We ran r2SCAN on Al<sub>3</sub>Cu<sub>2</sub>Rh(11-20) [P-3m1] (6.3 Å film) and found that its mean NN distance is 2.530 Å, its distance between the top and bottom atomic planes of the slab is 4.295 Å and its smallest interatomic separation is 2.479 Å.
When Pt<sub>4</sub>Se<sub>3</sub>S [P-1] is calculated with SCAN (remark: doubtful: it includes the strain energy of another functional's geometry), the enthalpy of mixing ΔH<sub>mix</sub> from the P42/m end members PtS and PtSe is 4.710 meV per atom.
We ran r2SCAN on wolframite-type gallium orthotantalate(001) (12.4 Å film) and found that its γ<sub>surf</sub> is 1.60 J/m².
We ran MS0 on TiRu<sub>2</sub>Co<sub>2</sub>Rh<sub>3</sub> [Pmm2] (remark: doubtful: it includes the strain energy of another functional's geometry) and found that its enthalpy of mixing ΔH<sub>mix</sub> from the Pmm2 end members Rh<sub>3</sub>Co<sub>4</sub>Ti and Rh<sub>3</sub>Ru<sub>4</sub>Ti is 17.91 meV per atom.
We ran r2SCAN+SOC on a neutral sulfur vacancy in ZrAsS [C2/m] (30-atom cell) and found that its density of electronic states g(E) within roughly 0.4 eV on either side of the Fermi level is 0.212 states/eV per atom.
We ran r2SCAN+D3(BJ) on a neutral iodine vacancy in Zr<sub>2</sub>IBr<sub>5</sub> [Amm2] (32-atom cell) and found that its mean radial shift ⟨Δr⟩ of the defect's first neighbours (negative if inward) is 0.282 Å and its maximum host-atom displacement is 0.283 Å.
We ran PBEsol on GaNiZr<sub>4</sub>(101) [P4/mcc] (6.1 Å film) and found that its density of electronic states g(E) within roughly 0.2 eV on either side of the Fermi level is 1.300 states/eV per atom.
Experimentally, bulk ZnSnO3 (R-3) has an optical gap of 3.7 eV (at an unstated temperature, by optical absorption). When ilmenite-type zinc tin trioxide(0001) [R-3] (14.0 Å film) is calculated with HSE06@PBE, the calculated band gap is 3.63 eV.
When a (100) film of VWRu (about 8 Å thick, with Ni for the outermost Ru) is calculated with r2SCAN, the density of electronic states g(E) within roughly 0.2 eV on either side of the Fermi level is 0.925 states/eV per atom.
When Mn<sub>2</sub>YSi<sub>2</sub>(100) [I4/mmm] (3.8 Å film) is calculated with HSE06, the total magnetic moment per atom is 1.67 μB/atom.
When Ni<sub>9</sub>PtMn<sub>2</sub>(0001) [P-3m1] (18.4 Å film) is calculated with PBEsol, the density of electronic states g(E) within roughly 0.2 eV on either side of the Fermi level is 1.234 states/eV per atom and the maximum atom-resolved spin moment is 3.684 Bohr magnetons.
We ran HSE06 on a (101) film of MgTi2Ir2 (about 11 Å thick (on the ordered crystal's own axes), with Ru for the outermost Ir) and found that its work function Φ is 3.67 eV.
When HgAg<sub>2</sub>GeO<sub>2</sub>Te<sub>2</sub> [C2] is calculated with r2SCAN, the bulk modulus K is 58 GPa.
We ran PBEsol on the (100) surface of MnAuZn2 [I-4m2] (4.0 Å film) and found that its γ<sub>surf</sub> is 1.40 J/m².
When Ti6C5 [C2/m] is calculated with r2SCAN, the lattice parameter a is 5.318 Å, the length of lattice vector b is 9.181 Å, the unit-cell parameter c is 5.312 Å, the mass density is 4.721 g cm⁻³, the mean NN distance is 2.082 Å and the interaxial angle β in the conventional cell is 109.6 deg.
When V<sub>3</sub>PO<sub>7</sub>(11-20) [R3m] (8.0 Å film) is calculated with PBEsol, the work function Φ is 4.22 eV.
When yttrium-site lanthanum (17-fold site) in Ga<sub>8</sub>Ag<sub>3</sub>Y<sub>3</sub> [C2/m] (1 in 6) is calculated with HSE06, the substitution energy is -0.03 eV.
When Sn<sub>6</sub>Cu<sub>5</sub>Co(11-20) [R-3] (7.0 Å film) is calculated with BEEF-vdW (remark: doubtful: it includes the strain energy of another functional's geometry), the γ<sub>surf</sub> is 0.92 J/m².
When aluminum-site gallium (2-fold site) in Al<sub>3</sub>Rh [P4<sub>2</sub>/mnm] (1 in 24) is calculated with PET-OMat-S (machine-learned potential), the substitution energy is 0.15 eV.
When a neutral P vacancy (next to 1 Al and 3 In) in In4Ga3AlP8 [Cm] (32-atom cell, from the pure elements) is calculated with HSE06 (remark: doubtful: it includes the strain energy of another functional's geometry), the formation energy E<sub>f</sub> is 2.82 eV.
When indium-site tin in AlIn<sub>2</sub>BSb<sub>4</sub> [Pmm2] (1 in 8) is calculated with HSE06, the calculated largest gap near E<sub>F</sub> is 0.297 eV and the calculated energy gap between occupied and unoccupied states is 0.000 eV.
When Lu substituting for Ho in HoNi4Au [F-43m] (1 in 4) is calculated with PBEsol, the density of electronic states g(E) within roughly 0.4 eV on either side of the Fermi level is 1.639 states/eV per atom, the spin polarisation in the vicinity of the Fermi level is -40.79 %, the cell spin magnetic moment is 14.03 Bohr magnetons and the maximum atom-resolved spin moment is 3.792 Bohr magnetons.
We ran r2SCAN on iron-site tantalum in alpha-iron disilicide (1 in 8) and found that its substitution energy is 2.18 eV.
We ran HSE06 on CdSrBaAs<sub>2</sub> [Cmc2<sub>1</sub>] and found that its atomic volume is 30.7 Å³/atom.
When NbCu<sub>3</sub>S<sub>3</sub>Se [R3m] is calculated with LDA, the calculated largest gap near E<sub>F</sub> is 1.563 eV and the calculated energy gap between occupied and unoccupied states is 1.563 eV.
We ran PET-OMat-S (machine-learned potential) on a neutral interstitial hydrogen atom in MnGe<sub>2</sub>Cl<sub>6</sub> [C2/m] (27-atom cell, from the pure elements) (remark: doubtful: it includes the strain energy of another functional's geometry) and found that its formation energy E<sub>f</sub> is 1.32 eV.
When Co<sub>2</sub>Fe<sub>8</sub>Si [C2/m] is calculated with r2SCAN+rVV10, the density of electronic states g(E) within roughly 0.4 eV on either side of the Fermi level is 0.508 states/eV per atom, the spin polarisation in the vicinity of the Fermi level is -37.09 % and the maximum atom-resolved spin moment is 2.816 Bohr magnetons.
We ran SevenNet-l3i5 (machine-learned potential) on Bi substituting for Sb (next to 1 Al and 3 In) in InAlPSb [P3m1] (1 in 18) and found that its substitution energy is 0.53 eV.
In the lab, Si2N2O (Cmc21) shows a refractive index of 1.74 (at 589 nm, least principal value). When sinoite (disilicon dinitride oxide) is calculated with PBEsol, the strong-absorption onset (α = 10 μm⁻¹) is 6.395 eV, the power reflection coefficient at 589 nm is 9.641 %, the refractive index at 589 nm is 1.901, the Im(ñ) at 589 nm is 0.000, the refractive index at 193 nm is 2.565 and the Im(ñ) at 193 nm is 0.162.
We ran HISS on Zn<sub>6</sub>Cu<sub>5</sub>Pd [Cmmm] and found that its density of electronic states g(E) within roughly 0.4 eV on either side of the Fermi level is 0.211 states/eV per atom.
We ran PBEsol on Cu<sub>2</sub>Pd<sub>2</sub>Ba<sub>3</sub> [C2/m] and found that its calculated band gap is 0.00 eV.
When the (10-10) surface of Li3CeBi2 [P-3m1] (12.1 Å film) is calculated with PBEsol, the work function Φ is 3.51 eV.